Calculated properties

beta-cobalt by SevenNet-0 (machine-learned potential) => bulk modulus B 123 GPa; vs observed: bulk modulus = 182 GPa (300 K)
MoRu$_{2}$Co in No. 123, constrained to the NbRu$_{2}$Co lattice by GGA-PBE => bulk modulus B 241 GPa
α-CsPbI3 in Pm-3m by PET-OMAD-S+D3(BJ) (machine-learned potential) => bulk modulus B 17 GPa; vs observed: CsPbI3 (orthorhombic Pnma): bulk modulus = 27.7 GPa (298 K, synchrotron XRD)
Si7C6Ge in Imm2 by PET-OMat-S (machine-learned potential) => bulk modulus B 174 GPa
In$_{2}$GaAlS$_{6}$ in No. 187 by GGA-PBEsol => bulk modulus B 83 GPa
Pt$_{3}$In$_{5}$Al in No. 156 by MACE-MPA-0 (machine-learned potential) => bulk modulus B 85 GPa
YAg in Pm-3m by GGA-PBEsol => bulk modulus B 75 GPa; vs observed: bulk modulus = 70.1 GPa (single crystal, from measured single-crystal elastic constants)
magnesium tin nitride in No. 156 by SevenNet-l3i5 (machine-learned potential) => bulk modulus B 106 GPa
zinc germanium nitride in No. 160 by PET-MAD-S 1.6 (machine-learned potential) => bulk modulus B 160 GPa
In$_{2}$PCl in No. 31 by MACE-MPA-0 (machine-learned potential) => bulk modulus B 40 GPa
3R-MoSSe in No. 160 by optB88-vdW => bulk modulus B 52 GPa
SrMnCoAs$_{2}$ in No. 119 by MACE-MPA-0 (machine-learned potential) => bulk modulus B 62 GPa
SrTl in No. 221 by GGA-PBE => bulk modulus B 25 GPa
In$_{3}$GaSb$_{2}$As$_{2}$ in No. 115 by r²SCAN => bulk modulus B 52 GPa
Pb$_{4}$SnSe$_{5}$ in No. 139 by GGA-PBEsol => bulk modulus B 51 GPa
CuInTe2 in C2/m by PET-MAD-S 1.6 (machine-learned potential) => bulk modulus B 55 GPa; vs observed: CuInTe2 (chalcopyrite, I-42d): bulk modulus = 36 GPa
Ca$_{6}$SnBiN$_{2}$ in No. 225 by PET-OMat-S (machine-learned potential) => bulk modulus B 55 GPa
LaSi$_{6}$ in No. 125 by MACE-MPA-0 (machine-learned potential) => bulk modulus B 98 GPa
YAlN$_{2}$ in No. 123 by GGA-PBEsol => bulk modulus B 186 GPa
LaAuSb$_{2}$ in No. 129 by PET-OMat-S (machine-learned potential) => bulk modulus B 61 GPa
MgCd$_{2}$ZnS$_{4}$ in No. 6 by r2SCAN+D4 => bulk modulus B 65 GPa
LaGdCuO$_{4}$ in No. 107 by MACE-MPA-0 (machine-learned potential) => bulk modulus B 136 GPa
ordered Ta$_{0.5}$Nb$_{0.5}$Sb in No. 7 by GGA-PBEsol => bulk modulus B 143 GPa
LiGaC in No. 194 by MS2 => bulk modulus B 80 GPa
wurtzite CdS in P63mc by GGA-PBEsol => bulk modulus B 61 GPa; vs observed: bulk modulus = 61.5 GPa
Hf$_{2}$WC$_{3}$ in No. 139 by GGA-PBEsol => bulk modulus B 291 GPa
IrAl$_{3}$ in No. 221 by PET-OMAD-S (machine-learned potential) => bulk modulus B 195 GPa
fcc palladium by GFN1-xTB (tight binding) => bulk modulus B 150 GPa; vs observed: bulk modulus = 182 GPa (293 K)
Pt$_{6}$CuAl in No. 123 by EAM (force field) => bulk modulus B 253 GPa
Ti$_{3}$Mn$_{3}$InBi in No. 38 by PET-OMat-S (machine-learned potential) => bulk modulus B 73 GPa
zinc-blende aluminum phosphide in No. 216, constrained to the GaP lattice by PW91 => bulk modulus B 77 GPa; vs observed: unstrained AlP (F-43m): bulk modulus = 95 GPa
titanium dioxide in No. 154 by GGA-PBE => bulk modulus B 74 GPa; vs observed: TiO2 (rutile, P42/mnm): bulk modulus = 216 GPa (298 K)